Simulation summary

Task: estimate the r²SCAN result for tetragonal HfTiZn [#107].
Answer: volume 18 Å³ per atom

Task: estimate the r²SCAN result for orthorhombic EuPdIn [#62].
Answer: volume 24 Å³ per atom
In experiments on it, the volume is 23.71 Å³/atom (diffraction).

Task: estimate the r²SCAN result for monoclinic PuOF2 [#15].
Answer: volume 16 Å³ per atom

Task: estimate the r²SCAN result for ScMg5 [Cmmm].
Answer: volume 23 Å³ per atom

Task: estimate the r²SCAN result for tetragonal ZrPtCuSi2 [#119].
Answer: volume 15 Å³ per atom

Task: estimate the r²SCAN+U+rVV10 result for monoclinic CuN4H12I4 [#12].
Answer: volume 15 Å³ per atom

Task: estimate the r²SCAN+rVV10 result for K2GeTe4 [P21/c].
Answer: volume 37 Å³ per atom
In experiments on K2GeTe4 (P21/c), the volume is 37.42 Å³/atom (diffraction).

Task: estimate the r²SCAN result for orthorhombic ScNiRh [#74].
Answer: volume 15 Å³ per atom

Task: estimate the r²SCAN result for DyNi10Si2 [P4/nmm].
Answer: volume 12 Å³ per atom
In the lab, it shows a volume of 12.00 Å³/atom (diffraction).

Task: estimate the r²SCAN result for rhombohedral NiAgSn6 [#148].
Answer: volume 24 Å³ per atom

Q: What does r²SCAN give for cubic Fe2Pd [#227]?
A: The volume is 13 Å³ per atom.

Q: What does r²SCAN+rVV10 give for orthorhombic EuHgGeSe4 [#40]?
A: The volume is 27 Å³ per atom.

Task: estimate the r²SCAN+U result for monoclinic Na5Fe2(CO3)2(PO4)2 [#6].
Answer: volume 12 Å³ per atom

Task: estimate the r²SCAN result for Ca8NiN2 [C2/m].
Answer: volume 27 Å³ per atom

Q: What does r²SCAN give for monoclinic Mg8Ir2In [#8]?
A: The volume is 19 Å³ per atom.

Task: estimate the r²SCAN result for orthorhombic MgNb5Ru6 [#71].
Answer: volume 16 Å³ per atom

Q: What does r²SCAN give for triclinic Cu2InRuO6 [#2]?
A: The volume is 11 Å³ per atom.

Task: estimate the r²SCAN result for orthorhombic Ti2Co2Ga [#71].
Answer: volume 14 Å³ per atom

Task: estimate the r²SCAN result for Y7Ag3 [P63mc].
Answer: volume 29 Å³ per atom

Task: estimate the r²SCAN+U result for rhombohedral NaCo(CO3)2 [#148].
Answer: volume 10 Å³ per atom

Task: estimate the r²SCAN result for orthorhombic Zr3TiZn2 [#65].
Answer: volume 19 Å³ per atom

Q: What does r²SCAN give for monoclinic Pd3Ag2Au4 [#12]?
A: The volume is 17 Å³ per atom.

Q: What does r²SCAN give for tetragonal AlNbO4 [#109]?
A: The volume is 10 Å³ per atom.

Task: estimate the r²SCAN result for monoclinic BaRhZn3 [#12].
Answer: volume 22 Å³ per atom

Q: What does r²SCAN+rVV10 give for orthorhombic Na2CaCuBr5 [#36]?
A: The volume is 27 Å³ per atom.

Task: estimate the r²SCAN result for Y2CoIr2 [Immm].
Answer: volume 20 Å³ per atom

Task: estimate the r²SCAN result for tetragonal SrEu2Ti2O7 [#139].
Answer: volume 13 Å³ per atom

Q: What does r²SCAN+U give for monoclinic K3Cr(CO3)(PO4) [#11]?
A: The volume is 14 Å³ per atom.

Q: What does r²SCAN+rVV10 give for C10H12Br2O2 [P-1]?
A: The volume is 10 Å³ per atom.

Q: What does r²SCAN give for trigonal ZnSbAsO6 [#163]?
A: The volume is 11 Å³ per atom.

Task: estimate the r²SCAN+rVV10 result for BiIn3Te6 [P21/m].
Answer: volume 33 Å³ per atom

Task: estimate the r²SCAN result for Lu2HfIr3 [P4/mmm].
Answer: volume 18 Å³ per atom